How well do first-principles methods describe CsLiSO3·2H2O (Cm)?

Volume
- experiment: 12.84 Å³/atom (diffraction)
- calculated, GGA-PBE: 13.27 Å³/atom
- calculated, r2SCAN+rVV10: 12.32 Å³/atom
- calculated, PET-OMat-S+D3(BJ) (machine-learned potential): 12.51 Å³/atom
- calculated, r²SCAN: 12.68 Å³/atom
- calculated, the RPA on the volume (on r2SCAN's orbitals): 12.62 Å³/atom
- calculated, MACE-MPA-0 (machine-learned potential): 13.75 Å³/atom